Calculated properties

Calculations on orthorhombic MgCu2SiSe4 [Pmn21] with r2SCAN (remark: without LO-TO splitting) yield a highest Γ-point phonon frequency of 415 cm⁻¹.

With r²SCAN, for the best-conducting or the mean polarisation, we obtain for orthorhombic FeTaGe [Pnma] (remark: above a zero of ε1 at 0.45 eV that is too damped to count) a lowest plasmon energy (best-conducting or mean polarization) of 20.66 eV.

Calculations on Ta6Nb5 [C2/m] with r²SCAN+rVV10 yield a ΔEf of 0.00 eV per atom.

With r²SCAN+rVV10, we obtain for sphene (calcium titanium silicate) [C2/c] a volume per atom of 11.4 Å³/atom. In the lab, it shows a volume of 11.49 Å³/atom (diffraction).

Calculations on tetragonal Ti2CN [P4/mmm] with r2SCAN yield a ρ_calc of 5.17 g/cm³, a ΔE vs. competing phases of 6 meV per atom, a cohesive energy per atom of 6.94 eV per atom and a Fermi-level density of states of 0.31 per eV per atom.

With r2SCAN, we obtain for cubic PdCd6O8(210) surface [Fm-3m] a surface energy of 1.31 J m⁻².

With HSE06, we obtain for orthorhombic strontium lutetium oxide [Cmcm] a calculated minimum direct band gap of 4.81 eV.

With r2SCAN, we obtain for rhombohedral Cr3Se8 [R-3] a shear modulus of elasticity of 48 GPa and a tensile modulus of 114 GPa.

With r2SCAN, we obtain for the (110) surface of BaSrPb2O6 [Fm-3m] a surface energy of 0.78 J m⁻².

Calculations on rhombohedral SnBi6O12(11-20) surface [R-3] with r2SCAN (remark: perhaps lowered by a distortion) yield a surface energy of 0.24 J m⁻².

With G₀W₀@r²SCAN, we obtain for L11 CuNi an excited-electron lifetime at 2 eV from one-shot GW of 6.2 fs, an inelastic mean free path (IMFP) of 2 eV electrons from G₀W₀ of 7.1 nm, an inelastic mean free path (IMFP) of 5 eV electrons from G₀W₀ of 2.2 nm, a τh at 2 eV (G₀W₀) of 2.1 fs and a hot-hole inelastic mean free path λh at 2 eV from one-shot GW of 0.3 nm.

With r2SCAN, we obtain for tetragonal Al2Y4O [I4/mmm] a net magnetization of 0.00 μ_B/atom.

Calculations on hexagonal CrCa3S5 [P63/mcm] with r2SCAN yield a variation of reflectance R with polarisation at 633 nm of 10 points, a mean interband contribution to Im ε between 800 and 2500 nm of 0.4, a volume-normalized absorption cross-section of a small spherical particle in water, averaged over λ = 700–1350 nm of 8.9 μm² per μm³ and a volume-normalized absorption cross-section of a small spherical particle in water, averaged over λ = 400–700 nm of 7.2 μm² per μm³.

With r2SCAN, we obtain for ZrTa3C4 [Cmmm] a B0 of 312 GPa.

With Boltzmann equation in r²SCAN, we obtain for monoclinic Dy2PbTe4 [P2/m] a relative coherence contribution to the lattice thermal conductivity at 300 K (BTE, r2SCAN) of 9.38 %, a κL,max/κL,min (r2SCAN, 300 K) of 1.73, a lattice thermal conductivity along the least conductive direction at 300 K (r2SCAN) of 0.79 W m-1 K-1, a mean fractional phonon linewidth ⟨Γ/ω⟩ at T = 300 K from r²SCAN of 3.2 % and an average lattice thermal conductivity at 300 K from the Boltzmann transport equation with r2SCAN of 1.09 W m-1 K-1.

With r²SCAN+U, we obtain for alpha-MnB2O4 a volume per atom of 8.3 Å³/atom.

With r²SCAN+rVV10, we obtain for orthorhombic InPtSr [Pnma] a ρ_calc of 9.13 g/cm³, a ΔE vs. competing phases of -17 meV per atom, a cohesive energy per atom of 4.44 eV per atom and a Fermi-level density of states of 0.47 per eV per atom.

With Boltzmann equation in PBEsol, we obtain for zinc-blende magnesium telluride (temperature: 300) a mean κL at 300 K (BTE, PBEsol) of 10.73 W m-1 K-1, a smallest eigenvalue of κ_lat (PBEsol, phonon BTE, T = 300 K) of 10.73 W m-1 K-1, a ratio of κph in the most conductive direction to that in the least conductive (300 K, Boltzmann equation, PBEsol) of 1.00, a mean relative phonon linewidth at 300 K (BTE, PBEsol) of 1.20 % and a relative contribution of phonon coherences to the lattice thermal conductivity at 300 K (BTE, PBEsol) of 0.91 %.

Calculations on orthorhombic Ti2Mg3O7 [Cmc21] with r2SCAN yield a net magnetization of 0.00 μ_B/atom.

With r2SCAN, we obtain for monoclinic Al2Ca6O(31-1) surface [C2/m] a surface energy of 0.60 J m⁻².

With r2SCAN, we obtain for orthorhombic Ga5Ni3Dy2 [Ibam] a volume per atom of 16.2 Å³/atom.

Calculations on orthorhombic Al2GaN3 [Cmc21] (temperature: 300) with Boltzmann equation in r²SCAN yield an isotropic average of the lattice thermal conductivity at 300 K at the r2SCAN level of 109.8 W m-1 K-1, a minimum over directions of the lattice thermal conductivity κl at 300 K from r2SCAN Boltzmann transport of 106.16 W m-1 K-1, a ratio of κL in the most conductive direction to that in the least conductive at 300 K (Boltzmann transport, r²SCAN) of 1.07, an average phonon broadening relative to mode frequency at 300 K from the BTE with the r2SCAN functional of 0.28 % and a relative coherence contribution to the lattice thermal conductivity at 300 K (BTE, r2SCAN) of 0.18 %.

Calculations on tetragonal Ga2SiS [I-42d] with HSE06 with spin-orbit coupling where it matters, over all directions yield a CBM effective mass of 0.46 m_0.

Calculations on the (110) surface of Ta5Ga3 [I4/mcm] with r2SCAN yield a workfunction of 4.39 eV.